When Ag2MgSnS4 in I-4 is calculated with r2SCAN meta-GGA, the maximum Pockels coefficient r_max is 3.71 pm/V, the (n³r)_max is 52.8 pm/V and the highest n³r normalized by the relative permittivity in the field direction is 6.28 pm/V.
When orthorhombic ZrCuBiS4 in Imma, orthorhombic (at T = 300 K) is calculated with r2SCAN meta-GGA, the 50% thermal conductivity accumulation frequency at 100 nm grain size is 40 1/cm and the 90% thermal conductivity accumulation frequency at 100 nm grain size is 160 1/cm.
When monoclinic MnSbSe4 in P2/m, monoclinic is calculated with r²SCAN+rVV10, the average frequency weighted by the Mn partial VDOS is 204 1/cm, the average frequency weighted by the Sb partial VDOS is 127 1/cm and the average frequency weighted by the Se partial VDOS is 132 1/cm.
When Ba6Mg7F26 in Immm (at 300 K) is calculated with r2SCAN meta-GGA, the 50% thermal conductivity accumulation frequency at 100 nm grain size is 75 1/cm and the 90% thermal conductivity accumulation frequency at 100 nm grain size is 352 1/cm.
We ran r2SCAN meta-GGA on breyite (calcium metasilicate) in P-1, triclinic and found that its fixed-lattice dE_CBM/dT at room temperature is -0.39 meV/K, its zero-point shift ΔE_CBM excluding lattice expansion is -234 meV and its CBM renormalization at room temperature without thermal expansion is -296 meV.
We ran r²SCAN+rVV10 on tetragonal silver aluminium selenide in P-4m2, tetragonal (remark: without LO-TO splitting) and found that its top zone-centre optical mode is 400 1/cm.
We ran r²SCAN+rVV10 and r²SCAN on orthorhombic Ga4Ba5Se10 in Fmm2, orthorhombic and found that its stiffness matrix element C11 is 70.0 GPa, its stiffness matrix element C12 is 28.9 GPa, its stiffness matrix element C13 is 20.2 GPa, its stiffness matrix element C22 is 76.5 GPa, its stiffness matrix element C23 is 25.8 GPa and its stiffness matrix element C33 is 51.9 GPa.
When trigonal BaZnS2O8 in P-3, trigonal is calculated with r2SCAN meta-GGA, the strongest IR peak position is 1111 1/cm, the IR intensity of the most intense mode is 3894 km/mol, the combined IR intensity of all vibrational modes is 7149 km/mol and the wavenumber of the highest-lying longitudinal polar phonon is 1213 1/cm.
We ran r2SCAN meta-GGA on GaGeO3 in P-31m and found that its E_hull is 44 meV per atom, its cohesive energy is 4.87 eV per atom and its ρ_calc is 5.08 g/cm3.
When monoclinic SnLi2S3 in C2/c, monoclinic is calculated with r2SCAN meta-GGA, the average on-site IFC (Li) is 22 N/m, the average on-site IFC (Sn) is 182 N/m and the average on-site IFC (S) is 103 N/m.
When thortveitite-type scandium disilicate is calculated with r2SCAN meta-GGA, the directionally averaged linear thermal expansion coefficient α_L at 200 K is 1.6 ppm/K, the directionally averaged linear thermal expansion coefficient α_L at room temperature is 2.7 ppm/K, the directionally averaged linear thermal expansion coefficient α_L at 400 K is 3.4 ppm/K, the directionally averaged linear thermal expansion coefficient α_L at 500 K is 3.9 ppm/K, the directionally averaged linear thermal expansion coefficient α_L at 700 K is 4.4 ppm/K and the directionally averaged linear thermal expansion coefficient α_L at 1000 K is 4.7 ppm/K. Experimentally, it has a linear thermal expansion coefficient of 5.4 10⁻⁶/K (polycrystal, 295 to 1523 K, dilatometry up to 1250 °C).
We ran HSE06 + spin-orbit coupling on electron transport in trigonal SnTiGeO6 in P-31c, trigonal and found that its Seebeck coefficient α for a doping density of 1e+18/cm³ at 600 K is -630 uV/K, its Seebeck coefficient α for a doping density of 1e+19/cm³ at 600 K is -432 uV/K, its Seebeck coefficient α for a doping density of 1e+20/cm³ at 600 K is -240 uV/K and its Seebeck coefficient α for a doping density of 1e+21/cm³ at 600 K is -86 uV/K.